Calculated properties

HgIn2S4 thiospinel; MACE-MPA-0 (machine-learned potential); cell volume per atom 24 Å³/atom [observed: volume 22.57 Å³/atom (diffraction)]